Simulation summary

r²SCAN predicts that MgSc$_{5}$O$_{8}$ in R$\bar{3}$m has a volume of 12.1 Å³ per atom.
GGA-PBEsol gives Sc$_{4}$AsSe$_{3}$ in P$\bar{3}$m1 a volume of 19.8 Å³ per atom.
r²SCAN predicts that YNiH3 in Cmcm has a volume of 9.3 Å³ per atom.
r²SCAN predicts that Cu$_{2}$InGaO$_{4}$ in P$\bar{3}$m1 has a volume of 12.3 Å³ per atom.
GGA-PBEsol gives SnTaS$_{2}$ in P6$_{3}$/mmc a volume of 20.4 Å³ per atom. In the lab, it shows a volume of 20.49 Å³/atom (diffraction).
r²SCAN gives ZnAl3 in Pm-3m a volume of 15.7 Å³ per atom.
r²SCAN gives ScZr$_{4}$Os$_{5}$ in P4/m a volume of 17.3 Å³ per atom.
r²SCAN predicts that ordered HgAs$_{1.5}$P$_{0.5}$ in P2$_{1}$ has a volume of 26.4 Å³ per atom.
HSE06+D3 predicts that AgBiO$_{2}$ in Pca2$_{1}$ has a volume of 15.8 Å³ per atom.
HSE predicts that hollandite-type KV$_{4}$O$_{8}$ has a volume of 11.2 Å³ per atom. Measurements on KV4O8 (I4/m) find a volume of 11.13 Å³/atom (diffraction).
r²SCAN+rVV10 predicts that Ba$_{3}$Sn$_{2}$O$_{5}$S$_{2}$ in I4/mmm has a volume of 17.8 Å³ per atom.
r²SCAN predicts that LiCd$_{3}$ in Pm$\bar{3}$m has a volume of 19.9 Å³ per atom.
r²SCAN predicts that ScNiP in Pnma has a volume of 13.8 Å³ per atom.
r²SCAN gives LiBaYCd3Sb4 in P21/m a volume of 29.8 Å³ per atom.
r²SCAN predicts that LiPt$_{2}$Al$_{4}$ in P4/mmm has a volume of 15.2 Å³ per atom.
r²SCAN predicts that ordered Hf$_{0.5}$Ti$_{0.5}$C in R$\bar{3}$m has a volume of 11.3 Å³ per atom.